Simulation summary

* Ge<sub>4</sub>Si<sub>3</sub>Sn<sub>3</sub> [#8]: DFT-LDA (remark: doubtful: it includes the strain energy of another functional's geometry) formation enthalpy 0.07 eV atom⁻¹
* rock-salt CaSe [Fm-3m], +1.5% uniaxial strain along [110]: GW (G0W0 from PBE) calculated direct band gap 4.303 eV [measured: unstrained CaSe (Fm-3m): smallest direct gap 4.9 eV]